Calculated properties

Calculations on La2Ag3Ni3Al4 [Amm2, No. 38] with MACE-MPA-0 (machine-learned potential) yield a shear modulus (Hill average) of 39.52 GPa, a Young's modulus (Hill average) of 102.9 GPa, a Poisson's ratio (Hill average) of 0.302, a longitudinal speed of sound in a polycrystal of 4.565 km/s, a transverse speed of sound in a polycrystal of 2.430 km/s and an elastic Debye temperature of 306.7 K.
Calculations on hexagonal diamond Si [P63/mmc] (+2.4% uniaxial strain along [1-100]) with HSE06@PBE yield a theoretical smallest direct gap of 1.327 eV. Experiment gives unstrained Si (phase not stated) a smallest direct gap of 3.4 eV (4.2 K, at Γ point).
Calculations on ordered CdSe0.5Te0.5 [P3m1, No. 156] (biaxially strained by -1% in the (11-20) plane) with HSE06@PBE yield a theoretical smallest direct gap of 0.985 eV.
With PBE+D3(BJ), we obtain for ordered Ge0.75Si0.25C [P3m1, No. 156] a formation energy of 0.7 eV/atom.
Calculations on GeSi2O6 [C2] (+1% biaxial strain in the (001) plane) with GGA-PBE yield a volume of 14 Å³/atom.
With r²SCAN, we obtain for InGaP2 [Cm] an electron effective mass of 0.11 m_e. Measurements on InGaP2 (alloy, F-43m) find an electron mass of 0.092 m_e (film, optically detected cyclotron resonance).
Calculations on AlB2N2As [Cm] with r²SCAN+rVV10 yield a hole mass (harmonic mean over directions) of 1.115 m_e.
With GGA-PBE, we obtain for TiTaRuCo [F-43m, No. 216] (under an applied pressure of 2 GPa) a lattice constant a of 6.156 Å, a density of 11.07 g/cm³, a mean distance to the nearest neighbour of 2.666 Å and a mean distance from the Co site to its 8 nearest neighbours of 2.666 Å.
Calculations on ordered CdSe0.375Te0.625 [Pm, No. 6] (-3.6% [010] uniaxial strain, lateral dimensions fixed) with GGA-PBE yield a theoretical band gap of 0.1 eV.
With GGA-PBE, we obtain for BaPbHfZrO6 [Pmmm] a volume of 15 Å³/atom.
Calculations on ordered Cd0.5Zn0.5S [P3m1, No. 156] with GGA-PBE yield an electron effective mass of 0.14 m_e.
Calculations on a sheet of HfZrTe2Se2 (-0.8% biaxial strain in its plane) with GGA-PBE yield an energy relative to the unstrained cell of 1.269 meV/atom and a mean in-plane stress, positive in tension of -0.577 N/m.